First-principles data

crystal & symmetry & method & average volume per atom [Å³ per atom] & experiment \\
\hline
In3Pd2Ba & No. 63 & r²SCAN & 24 & - \\
Ag3AuTe2 & I4132 & r²SCAN+rVV10 & 23 & volume 23.30 Å³/atom (diffraction) \\